DFT results

## TiSiO4 in Cmmm, at 10 GPa
HSE results
computed E_g^dir: 2.700 eV

## HgZn3SeTe3 in P3m1
HSE results
computed E_g^dir: 0.702 eV
m_h* (harmonic average over directions): 0.236 m_0

## AlAs₃In₃P in R3m, No. 160, +1.5% uniaxial strain along [1-100]
HSE results
computed E_g^dir: 0.965 eV
E_strained − E_unstrained: 1.683 meV/atom
uniaxial stress (tension positive): 1.371 GPa

## AgBiBr₆Cs₂ double perovskite, at 2 GPa
BLYP results
computed E_g^dir: 2.308 eV
experiment: AgBiBr6Cs2 (Fm-3m): smallest direct gap 2.5 eV (film, optical absorption)

## Al₂SSe in P3m1, No. 156
HSE06+D3 results
computed E_g^dir: 3.243 eV

## Ag₂CsKS₄Zr in P2, No. 3, +1.2% biaxial strain in the (010) plane
mTASK results
computed E_g^dir: 3.460 eV

## LaN₃W in Pm, No. 6
HSE results
remark: doubtful
computed E_g^dir: 1.377 eV
experiment: LaN3W (R3c): smallest direct gap 2.2 eV (powder)

## Cd₅Hg₂S₆Se in Imm2, No. 44, +1% uniaxial strain along [100]
GGA-PBEsol results
computed E_g^dir: 0.281 eV

## Ag3LuBr6 in R3, on the lattice of Na3LuBr6
HSE results
computed E_g^dir: 3.451 eV

## GaN in R3m, No. 160, at 7.5 GPa
CAM-B3LYP results
computed E_g^dir: 6.445 eV
experiment: GaN (2H, P63mc) at ambient pressure: band gap 3.39 eV (direct)

## Cl₄LiY in C2/m, No. 12, +2% uniaxial strain along [010]
MN15-L results
computed E_g^dir: 4.807 eV

## Ruddlesden-Popper Ba₂O₄Sn in I4/mmm, No. 139
TPSS results
computed E_g^dir: 3.397 eV

## BeCd2Zn2Te5 in R3m, on the lattice of BeHg2Zn2Te5
HSE results
computed E_g^dir: 1.833 eV

## Cl₆CsSnY in P312, No. 149, -1.5% biaxial strain in the (0001) plane
mBEEF results
computed E_g^dir: 4.413 eV

## 2H-WTe2 in P63/mmc
CAM-B3LYP results
computed E_g^dir: 3.799 eV

## AuBO₂ in Cc, No. 9
evGW0@r2SCAN results
computed E_g^dir: 3.037 eV

## AlAs₃Ga₂InSb in Cm, No. 8, +2% biaxial strain in the (100) plane, other dimensions held
GW (G₀W₀@HSE06) results
computed E_g^dir: 0.845 eV

## CdSeTeZn in R3m, No. 160, -0.8% biaxial strain in the (10-10) plane
r²SCAN results
computed E_g^dir: 1.176 eV

## ScSbO4 in I41/a
HISS results
computed E_g^dir: 5.848 eV

## Cd₅MgTe₇Zn in Cm, No. 8, at 2 GPa
HSE12 results
computed E_g^dir: 2.238 eV

## LaO₁₀Pd₄Y₃ in Pm, No. 6, +2.4% biaxial strain in the (001) plane, other dimensions held
GGA-PBEsol results
computed E_g^dir: 1.201 eV

## GaIn₃N₇Sc₃ in R3m, No. 160, +1% biaxial strain in the (0001) plane, other dimensions held
HSE results
computed E_g^dir: 2.053 eV

## BaSrSe2O6 in R-3
HSE results
computed E_g^dir: 5.980 eV

## MgHg3S4 in C2/m
r2SCAN+rVV10+SOC results
computed E_g^dir: 1.248 eV

## Ba2MgWO6 in Fm-3m, on the lattice of Ba2CdWO6
HSE results
computed E_g^dir: 4.277 eV

## F₄Rb₂Zn in I4/mmm, No. 139, on the lattice of Rb2CdF4
HSE12 results
computed E_g^dir: 7.895 eV

## BGaP₂ in P4̄m2, No. 115
evGW0@r2SCAN results
computed E_g^dir: 1.652 eV

## BiSe₂Tl in R3m, No. 160
optB88-vdW results
computed E_g^dir: 0.380 eV

## Mg4SeTe3 in R3m
M06-2X results
computed E_g^dir: 4.796 eV

## CsLi₂P in R3̄m, No. 166
QSGW results
computed E_g^dir: 2.143 eV

## Mg3ZnO4 in P3m1, -0.75% biaxial strain in the (0001) plane
HSE results
computed E_g^dir: 3.860 eV

## Cd₂S₂Se₃TeZn₄ in C2, No. 5
HSE results
computed E_g^dir: 1.934 eV